Computed values

At the DFT-r2SCAN level, Sc₂AlNbO₇ (Cm) shows a volume of 13 Å³ per atom.
At the SevenNet-0 (machine-learned potential) level, Pb₂CdSn₂S₅ (R3m) shows a volume of 25 Å³ per atom.
At the MACE-MPA-0 (machine-learned potential) level, CdNi4Ga3 (R-3m) shows a volume of 13 Å³ per atom.
At the DFT-r2SCAN level, In₂Ti₂Al₃Sb₇ (R3m) shows a volume of 30 Å³ per atom.
At the DFT-HSE06 level, MgZn₈ (I4/mmm) shows a volume of 16 Å³ per atom.
According to DFT-PBEsol, CeCuPO (R3̄m) has a volume of 16 Å³ per atom.
At the MACE-MPA-0 (machine-learned potential) level, Mg₂GeSiO₆ (Cc) (-2.4% uniaxial strain along [001]) shows a volume of 11 Å³ per atom.
According to GFN1-xTB (tight binding), BC8 carbon has a volume of 5 Å³ per atom. Experimentally, C (Fd-3m) has a volume of 5.67 Å³/atom (323 K, diffraction).
According to PET-OMAD-S (machine-learned potential), InAl5Sb6 (Pm) (-1% biaxial strain in the (001) plane) has a volume of 30 Å³ per atom.
According to HSE12+SOC, BaAgNaSe₂ (Cmme) has a volume of 27 Å³ per atom.
According to DFT-HSE06, CsBiSSe (R3m) (-1.6% biaxial strain in the (0001) plane) has a volume of 32 Å³ per atom.
According to DFT-HSE06, Sc₂InGaN₄ (Ima2) has a volume of 14 Å³ per atom.
At the rVV10 level, C₆H₄F₄Br₂N₂ (P1̄) shows a volume of 13 Å³ per atom.
At the DFT (LDA) level, O1-nickel dioxide (started as P-3m1) shows a volume of 9 Å³ per atom.
According to HSE06+D3(BJ), CrCoTe (Cmcm) (at 4 GPa) has a volume of 16 Å³ per atom.
At the DFT-PBEsol level, rock-salt strontium oxide shows a volume of 17 Å³ per atom. Experiment gives SrO (Fm-3m) a volume of 14.99 Å³/atom (diffraction).